Compound, Symmetry, Case, lab value, Theory, Remark, Result
C₄₂F₂₈, P1̄, -, -, HSE06+D3, -, theoretical minimum vertical band gap 2.063 eV
MgAu₂SiS₂Se₂, C2, -, -, HSE06, doubtful: it relaxed to a cell whose proportions differ from the given one's by over 8%, theoretical minimum vertical band gap 3.336 eV; harmonic mean of the directional hole effective masses 0.643 m0
CuAg3Hg2Si2S8, P1, at 1 GPa, -, GW (G0W0@r²SCAN), -, theoretical minimum vertical band gap 1.355 eV
Ba6MoWO12, R-3, -1% biaxial strain in the (10-10) plane, -, LDA, -, theoretical minimum vertical band gap 2.600 eV
BaLuO₆I, P312, -, -, WC, -, theoretical minimum vertical band gap 1.524 eV
BeCd₅Te₆, P3m1, under biaxial strain of +2.4% in the (112̄0) plane, -, HSE06, -, theoretical minimum vertical band gap 1.393 eV
Zn₃CrO₆, R3, -, -, LDA+U, -, theoretical minimum vertical band gap 0.438 eV
C₆H₁₈Cl₄P₂Si, P2₁/c, -, -, LDA, -, theoretical minimum vertical band gap 4.075 eV
Sn₂HfO₄, P4₂/mbc, -, -, HSE06, -, theoretical minimum vertical band gap 2.718 eV; Voigt–Reuss–Hill shear modulus 22.25 GPa; Hill Young's modulus E_H 59.67 GPa; c11 70.71 GPa; c12 64.38 GPa; c13 31.69 GPa
Sn₄GeS₄Se₆, P3m1, -, -, PBE0, "doubtful: the run may have ended in a false, metastable or unconverged electronic or spin state", theoretical minimum vertical band gap 1.821 eV
CH₄N₂Se, P4/nmm, at 0.5 GPa, -, GLLB-SC, -, theoretical minimum vertical band gap 6.067 eV
Nb₂MoO₈, Cmm2, -2.4% axial strain in the [010] direction, -, GW (G0W0@r²SCAN), -, theoretical minimum vertical band gap 3.248 eV
BiNO₂F₆, Cmmm, -, -, PBE0, -, theoretical minimum vertical band gap 6.072 eV
Mg₃CdZn₂S₆, Cm, -, -, GW (G0W0@r²SCAN), -, theoretical minimum vertical band gap 4.051 eV
brookite titania, Pbca, sheared by +2.25% between the [001] and [010] axes, "unstrained TiO2 (brookite, Pbca): band gap 3.0 eV", PBEsol, -, theoretical minimum vertical band gap 2.359 eV
GeGaF₅, C2/c, cell parameters taken from SnGaF₅, -, HSE06, -, theoretical minimum vertical band gap 5.524 eV; 50th-percentile optical transition energy 10.27 eV
Zn4As3P5, P1, on the lattice of Cd4As3P5, -, revM06, -, theoretical minimum vertical band gap 3.322 eV
YClAt2, R3m, on the lattice of LaClAt2, -, M11, -, theoretical minimum vertical band gap 7.241 eV
strontium magnesium molybdenum oxide (Sr₂MgMoO₆), P1̄, -, "optical gap 2.7 eV (at room temperature, from the onset of optical absorption)", PBE0, -, theoretical minimum vertical band gap 4.344 eV; 50th-percentile optical transition energy 10.21 eV
RbAlSe₂O₈, P3̄m1, at 8 GPa, -, HSE06, -, theoretical minimum vertical band gap 5.439 eV; 50th-percentile optical transition energy 13.54 eV
CClN, Pmmn, -, -, HSE06+D3, -, theoretical minimum vertical band gap 7.436 eV
Ta₂Se₈ICl, P1, cell parameters taken from Ta₂Te₈ICl, -, mTASK, doubtful: the gap is so narrow that the bands may be crossed or inverted, theoretical minimum vertical band gap 0.042 eV
C₁₆H₄Cl₄N₄, P1̄, under biaxial strain of +1% in the (010) plane, -, GW (G0W0@HSE06), -, theoretical minimum vertical band gap 3.363 eV
potassium tantalum oxide (KTaO₃), Pm3̄m, -, "smallest direct gap 4.15 eV (295 K, spectroscopic ellipsometry), shear modulus 124 GPa, Young's modulus 316 GPa, C11 434.4 GPa (cubic perovskite, single crystal, Brillouin scattering), C12 103 GPa (cubic, single crystal, 298 K), C44 109 GPa (at room temperature)", HSE06, -, theoretical minimum vertical band gap 4.160 eV; Voigt–Reuss–Hill shear modulus 137.7 GPa; Hill Young's modulus E_H 339.9 GPa; c11 469.3 GPa; c12 85.62 GPa; c44 110.0 GPa